Zr5Si2As [Fmmm], Nb substitutional on Zr (Nb_Zr) (4-fold site), site fraction 1/20 by OFR2 => electronic DOS in a window of about ±0.4 eV centered on the Fermi energy 0.790 states/eV per atom
PtTaSe2Te2 [Pm] by PET-OMat-S (machine-learned potential) (remark: doubtful: it includes the strain energy of another functional's geometry) => formation energy from the elements -0.43 eV per atom
FeVTa2 [Fm-3m] by MACE-MPA-0 (machine-learned potential) => lowest zone-centre optic mode frequency (negative when imaginary) 138.9 cm^-1
(11-20) Zr4GeC2As surface [P-6m2], thickness t = 5.0 Å by r²SCAN+D3(BJ) => electronic DOS in a window of about ±0.2 eV centered on the Fermi energy 0.399 states/eV per atom
Ge3Si3C4 [C2], Sn substitutional on Si (Sn_Si) (site 3 of 3), site fraction 1/15 by r²SCAN+SOC => electronic DOS in a window of about ±0.4 eV centered on the Fermi energy 0.120 states/eV per atom
(001) Pd3Ta surface [P21/m], thickness t = 9.0 Å by hybrid DFT (HSE06) => work function 4.72 eV
Mn4MoTi [F-43m], Ag substitutional on Ti (Ag_Ti), site fraction 1/4 by PET-OMat-S (machine-learned potential) => energy of substitution 1.85 eV
CdCl2 [R-3m], isolated sheet, 5-layer by rev-vdW-DF2 => ionization potential 8.06 eV
Co5Fe2Ti [I4/mmm], neutral Fe on the Ti site (Fe_Ti), 32-atom simulation cell, with respect to the elemental phases by MACE-MPA-0 (machine-learned potential) => ΔE_f 0.91 eV
Hf2S2SeTe [Pm], isolated sheet, 2-layer by rev-vdW-DF2 (remark: doubtful) => work function 5.27 eV
FrLiZnPo2 [I-4m2], (100) surface, 4.6 Å film by r²SCAN+D3(BJ)-ATM => computed smallest valence-to-conduction band gap at the same k-point 1.646 eV
Ti3Al7 [C2/m], (110) surface, 15.0 Å film by r²SCAN+rVV10 => work function 4.08 eV
VSn2 [P6422] by PET-OMat-S (machine-learned potential) => average volume per atom 19.8 Å³/atom; vs measured: VSn2 (Fddd): volume = 20.24 Å³/atom (diffraction)
CoMn2Ba3O9 [R3m], neutral O vacancy (V_O) (site 2 of 3), 30-atom simulation cell by DFT (r2SCAN) (remark: doubtful: the average over energy may be far from the value at the Fermi level itself, and can even change the other way) => electronic DOS in a window of about ±0.4 eV centered on the Fermi energy 0.216 states/eV per atom, spin polarisation near the Fermi level -27.22 %
L10 IrV [P4/mmm], Zn substitutional on Ir (Zn_Ir), site fraction 1/16 by SevenNet-l3i5 (machine-learned potential) => energy of substitution 1.15 eV
TiHf2Se2Te4, neutral Hf vacancy (V_Hf) in a sheet, 27-atom simulation cell by v2-sregTM (remark: doubtful: the average over energy may be far from the value at the Fermi level itself, and can even change the other way) => electronic DOS in a window of about ±0.4 eV centered on the Fermi energy 0.272 states/eV per atom
(11-20) Sn4Pt2Ir surface [R-3m], thickness t = 10.6 Å by DFT (PBEsol) => work function 4.66 eV
Au2ZnF8 [P21/c], Ag substitutional on Zn (Ag_Zn), site fraction 1/4 by vdW-DF2 => total spin moment m_s of the cell 1.001 μ_B, maximum local spin moment 0.506 μ_B
(110) CuPt2Ti surface [P4/mmm], thickness t = 11.4 Å by DFT (r2SCAN) => electronic DOS in a window of about ±0.2 eV centered on the Fermi energy 0.361 states/eV per atom
MoW2HfSi8 [Fmmm], Ge substitutional on Si (Ge_Si) (next to 1 Mo, 5 Si and 4 W), site fraction 1/16 by DFT (PBEsol) => electronic DOS in a window of about ±0.4 eV centered on the Fermi energy 0.292 states/eV per atom
TiIr2RhAl4 [R-3m], (11-20) surface, 6.4 Å film by DFT (PBEsol) (remark: not the ground state) => work function 4.60 eV
PdLa2Sb2 [P63mc] by hybrid DFT (HSE06) (remark: doubtful) => electronic DOS in a window of about ±0.4 eV centered on the Fermi energy 0.140 states/eV per atom
CaCuO2 [P4/mmm], Sc substituting for Cu, 1 in 8 by SOGGA (remark: doubtful: it includes the strain energy of another functional's geometry) => energy of substitution -4.99 eV
In8TeS2Se5 [P3m1], P substitutional on S (P_S) (site 1 of 2), site fraction 1/6 by r²SCAN+D3(BJ) (remark: doubtful) => total spin moment m_s of the cell 0.125 μ_B, maximum local spin moment 0.048 μ_B